Simulation summary

1. In2S3 (R-3c), +1.6% biaxial strain in the (0001) plane: MACE-MPA-0 (machine-learned potential) (remark: without LO-TO splitting) highest-frequency Γ mode without LO–TO splitting 299 1/cm; vs experimental value: unstrained In2S3 (tetragonal defect spinel, I41/amd): highest zone-centre phonon = 367 cm⁻¹ (Raman scattering)
2. Hf1 O9 Pb3 Sn2 (Cmmm): PBE0 calculated lowest direct bandgap 4.542 eV